First-principles data

Compound & Symmetry & Theory & V/N [Å³/atom] & measured \\
\hline
filled beta-Mn-type Mo$_3$Pd$_2$N & - & PET-MAD-S 1.6 (machine-learned potential) & 13.2 & volume 13.20 Å³/atom (diffraction) \\
TaNbAgS4 & P3m1 & r2SCAN+D3(BJ)-ATM & 18.8 & - \\
In2GaAlNP3 & Cm & PET-OMAD-S (machine-learned potential) & 20.2 & - \\
FrNaS & Cmcm & DFT-PBEsol & 35.1 & - \\